When PuAl₂ (#65) is calculated with optB86b-vdW (remark: doubtful: it includes the strain energy of another functional's geometry), the heat of formation is -0.44 eV atom⁻¹. In the lab, PuAl2 (Fd-3m) shows a formation enthalpy of -142.3 kJ/mol, or -0.4915 eV/atom (solution calorimetry).
When CaBAsO₅ (#152) (in the CaBPO₅ lattice) is calculated with mTASK, the calculated electronic band gap is 5.39 eV.
We ran RS-DDH on HfTiMo2O10 (P-1) (+1.6% uniaxial strain along [001]) and found that its calculated electronic band gap is 4.36 eV.
When BaCdAsF (#129) (+1.5% uniaxial strain parallel to [001]) is calculated with DFT (r2SCAN), the effective mass of electrons is 0.26 m_e.
We ran HSE12 on Hf₂O₃ (hafnium sesquioxide) (#12) and found that its calculated electronic band gap is 0.00 eV.
We ran DFT (PBEsol) on CrSn₂O₆ (#136) and found that its calculated electronic band gap is 0.00 eV.
When Al6O (R-3m) is calculated with hybrid DFT (HSE06), the heat of formation is -0.48 eV atom⁻¹.
We ran GLLB-SC on PbHfS₃ (#161) ((0001) in-plane biaxial strain of -1.6%) and found that its direction-averaged hole mass m_h (harmonic mean) is 0.724 m_e.